{"compound": "In6GaSb7", "space_group": "P1", "system": "neutral oxygen interstitial defect, 28-atom supercell, referenced to the pure elements", "method": "PBEsol", "energy of formation [eV]": -1.5}
{"compound": "cesium iodate", "space_group": "Pmn2_1", "measured": "CsIO3 (R3m): volume = 20.37 Å³/atom (296 K, diffraction)", "method": "SevenNet-0 (machine-learned potential)", "V/N [Å3/atom]": 22}
{"compound": "ordered PbHf0.75Ti0.25O3", "space_group": "Pm", "system": "aluminum substitutional on lead (site 3 of 3), 1 of 8 replaced", "method": "HSE06", "substitution energy [eV]": -0.8}
{"compound": "Ti3GaAl2", "space_group": "C2/m", "system": "(100) slab, 16.9 Å thick film", "method": "PBEsol", "γ_surf [J m-2]": 2.3}
{"compound": "V2Ru", "space_group": "P-3m1", "system": "(11-20) slab, 8.4 Å thick film", "method": "OFR2", "near-Fermi-level density of states (DOS, window half-width ≈ 0.2 eV) [states/eV per atom]": 0.995}
{"compound": "ordered Cd0.6Zn0.4Se0.4Te0.6", "space_group": "Imm2", "system": "(100) slab, 8.7 Å thick film", "method": "HISS", "theoretical minimum vertical band gap [eV]": 2.431}
{"compound": "BaPtAuBiSb", "space_group": "P2_1/m", "method": "WC", "remark": "doubtful: it includes the strain energy of another functional's geometry", "heat of formation [eV/atom]": -0.7}
{"compound": "BaInAlTe4", "space_group": "P4/nbm", "method": "PBEsol", "lowest ω_opt(Γ) (< 0 if imaginary) [cm^-1]": 27.83}
{"compound": "MgZrSi2O7", "space_group": "C2", "system": "neutral copper interstitial defect, 33-atom supercell, referenced to the pure elements", "method": "MACE-MPA-0+D3(BJ) (machine-learned potential)", "energy of formation [eV]": 2.7}
{"compound": "Hf2TaSe6", "system": "ultrathin sheet", "method": "PBEsol", "near-Fermi-level density of states (DOS, window half-width ≈ 0.4 eV) [states/eV per atom]": 0.344}
{"compound": "TiPtNiZn", "space_group": "I-4m2", "system": "neutral titanium-on-zinc antisite, 32-atom supercell, referenced to the pure elements", "method": "r²SCAN", "energy of formation [eV]": 0.5}
{"compound": "ordered Zr0.25Ti0.75PtSi", "space_group": "Pm", "system": "neutral titanium vacancy defect (site 2 of 3), simulation box of 24 atoms", "method": "r2SCAN+SOC", "near-Fermi-level density of states (DOS, window half-width ≈ 0.4 eV) [states/eV per atom]": 0.507}
{"compound": "Ca2Co4Ge3P", "space_group": "P4mm", "method": "PBEsol", "near-Fermi-level density of states (DOS, window half-width ≈ 0.4 eV) [states/eV per atom]": 0.598, "spin polarization P close to the Fermi level [%]": 6.18, "largest on-site spin moment [Bohr magnetons]": 0.216}
{"compound": "InGaSTe", "space_group": "R3m", "system": "sheet, 1 layer", "method": "HSE06+D3", "remark": "doubtful", "EA [eV]": 4.1}
{"compound": "CaY2O4", "space_group": "Cmcm", "system": "bismuth substitutional on yttrium, 1 of 8 replaced", "method": "HSE06", "theoretical widest DOS gap near the Fermi level E_F [eV]": 3.679, "theoretical HOMO-LUMO energy gap ΔE_HL [eV]": 3.679}
{"compound": "Li2TlAlSe4", "space_group": "I-4", "system": "neutral thallium vacancy defect, simulation box of 40 atoms", "method": "r²SCAN", "average displacement of first-nearest-neighbor atoms away from the defect site [Å]": -0.505, "greatest distance moved by any host atom [Å]": 0.984}
{"compound": "KNaGdTaO5", "space_group": "P4/nmm", "system": "(100) slab, 8.5 Å thick film", "method": "HSE06", "theoretical energy band gap [eV]": 4.0}
{"compound": "Ca2RhZn3", "space_group": "P6_3/mmc", "system": "(10-10) slab, 13.8 Å thick film", "method": "PBEsol", "workfunction [eV]": 2.7}
{"compound": "Ti4Mo", "space_group": "I4/m", "method": "MS1", "theoretical energy band gap [eV]": 0.0}
{"compound": "barium tin oxide", "space_group": "R-3", "system": "(11-20) slab, 8.5 Å thick film", "measured": "BaSnO3 (Pm-3m): ionisation energy = 7.01 eV", "method": "HSE12", "IP [eV]": 6.7}
{"compound": "K2CdSiTe4", "space_group": "I-42m", "system": "(100) slab, 12.7 Å thick film", "method": "r²SCAN", "IP [eV]": 5.5}
{"compound": "Fe2Co3Pt", "space_group": "P-3m1", "system": "neutral cobalt vacancy defect (11-fold site), 36-atom supercell, referenced to the pure elements", "method": "MACE-MPA-0 (machine-learned potential)", "energy of formation [eV]": 0.8}
{"compound": "TaFePt2", "space_group": "I4/mmm", "system": "neutral platinum-on-iron antisite, simulation box of 36 atoms", "method": "r²SCAN", "average displacement of first-nearest-neighbor atoms away from the defect site [Å]": 0.030, "greatest distance moved by any host atom [Å]": 0.044}
{"compound": "Sc2C3N6", "space_group": "C2/m", "method": "r²SCAN", "heat of formation [eV/atom]": -0.9}